Simulation summary

tetragonal La$_{3}$CSb in P4/mbm, rich: C by r2SCAN → surface energy of the lowest termination of the easiest face at the C-rich limit 0.35 J/m², work function of the lowest termination of the easiest face at the C-rich limit 2.49 eV
cubic ZrTh$_{31}$ in Pm-3m by r2SCAN → net moment 0.0 μB/atom
tetragonal BiPd$_{6}$Mn in P4/mmm by r2SCAN+rVV10 (remark: the magnetic order is undecided) → net moment 0.6 μB/atom
monoclinic GaLiSi$_{2}$O$_{6}$ in C2/c by r2SCAN → density 3.74 g/cm³, energy above competing phases 13 meV/atom, cohesive energy 5.79 eV/atom
monoclinic TaZrSe$_{4}$ in P2/m by r2SCAN+rVV10 → exfoliation energy 21.3 meV/Å², exfoliation energy without the dispersion term 4.96 meV/Å²
rhombohedral Mg$_{4}$Se$_{3}$S in R3m, interstitial Ga by the study of a defect (r2SCAN+rVV10, against HSE06's band edges) → defect's formation energy in mid-gap, under the growth that favours it 1.95 eV, interstitial's formation energy in mid-gap, from its element 1.95 eV
monoclinic HfRhSr$_{2}$O$_{6}$ in P2$_{1}$/c by r2SCAN → volume 13 Å³/atom
orthorhombic CuLaSrS$_{3}$ in Cmcm by r2SCAN → volume 24 Å³/atom
tetragonal InSbS$_{4}$ in I-4 by r2SCAN+rVV10 → energy of formation -0.3 eV/atom
rhombohedral SrBaO$_{2}$ in R-3m by r2SCAN → elongation of the equilibrium shape 1.01, flatness of the equilibrium shape 1, share of the equilibrium shape on its main form of face 100 %, mean surface energy of the equilibrium shape 0.47 J/m², sphericity of the equilibrium shape 0.81
tetragonal ZrLaTlO$_{4}$ in P4/nmm by r2SCAN+rVV10 → density 7.41 g/cm³, energy above competing phases 92 meV/atom, cohesive energy 6.48 eV/atom
rhombohedral GaZnSbTe in R3m, (01-15) surface plane by r2SCAN+rVV10 (remark: may be polar) → surface energy 0.7 J/m2
triclinic Ga$_{2}$Cu$_{13}$ in P-1 by r2SCAN → net moment 0.0 μB/atom
tetragonal Au$_{2}$Cu in I4/mmm by r2SCAN → energy of formation 0.0 eV/atom
monoclinic Sn$_{2}$Cu$_{2}$Sr in C2/m, (310) surface plane by r2SCAN → surface energy 0.7 J/m2
Tb2NiRh2 in Cmce by r2SCAN → bulk modulus 124 GPa
cubic FeSi$_{2}$ (iron disilicide) in Fm-3m by r2SCAN → volume 13 Å³/atom; vs measured: FeSi2 (P4/mmm): volume 12.88 Å³/atom (diffraction)
wurtzite gallium phosphide in P6$_{3}$mc by r2SCAN → density 4.13 g/cm³, energy above competing phases 9 meV/atom, cohesive energy 3.63 eV/atom; vs measured: GaP (cubic -43m, F-43m): density 4130 kg/m³; GaP (zincblende, F-43m): cohesive energy 174 kcal/mol
tetragonal NbLaNaKO$_{5}$ in P4/nmm by r2SCAN → bulk modulus 79 GPa
CuAu-I ordered InGaAs2 in P-4m2, (112) surface by PET-MAD, on structures that it relaxed and DFT didn't (remark: on (112), O next to Ga, H to As) → barrier to splitting gaseous H2O by a learned potential, which relaxed the structures 0.07 eV, barrier to splitting adsorbed H2O by a learned potential, which relaxed the structures 0.79 eV, transition-state energy for splitting H2O by a learned potential, which relaxed the structures 0.07 eV, energy of H2O's fragments side by side by a learned potential, which relaxed the structures -0.43 eV
orthorhombic WTmC$_{2}$ in Pnma, (001) surface plane by r2SCAN → work function 4.6 eV
Hf2TcOs in Fm-3m by r2SCAN → bulk modulus 218 GPa
tetragonal HfZrO$_{4}$ (HZO) in P-4m2, Y incorporated on the Zr sublattice by the study of a defect in DD-RSH-CAM (with r2SCAN's lattice and size correction) → defect's donor level by DD-RSH-CAM, below the conduction-band bottom 5.05 eV, defect's acceptor level by DD-RSH-CAM, above the valence-band top 1.93 eV, defect's deepest level by DD-RSH-CAM, from the nearer band edge 1.93 eV
tetragonal GaTa in P4/mmm by r2SCAN → energy of formation -0.2 eV/atom
hexagonal Sn$_{4}$Rh$_{6}$B in P6$_{3}$/mmc by RPBE (remark: −1.59 eV on another face) → adsorption energy of CO by RPBE -1.793 eV
orthorhombic AlAsTe in Pnma by HSE06 → calculated least direct gap 1.12 eV, calculated band gap with spin-orbit coupling 1.08 eV
hexagonal Zr$_{4}$GaN$_{3}$ in P6$_{3}$/mmc, interstitial H by r2SCAN → binding energy of one added H atom -0.05 eV, volume that one added H atom takes up 0.6 Å³, change of the cell's net moment with one H atom added 0.00 μB
monoclinic RuNb$_{4}$ in C2/m by r2SCAN → net moment 0.0 μB/atom
monoclinic Cs$_{2}$SiS$_{3}$ in C2/m, neutral Si monovacancy by r2SCAN+rVV10 → change of the net moment by a vacancy 0.00 μB
orthorhombic NiCoY in Imma by r2SCAN → volume 15 Å³/atom
Co2Ir in Cm by r2SCAN (remark: 38% if the elements aren't told apart) → share of the equilibrium shape on its main form of face 23 %
X2-lutetium oxyorthosilicate by r2SCAN → energy of a vacancy of O in a face 5.91 eV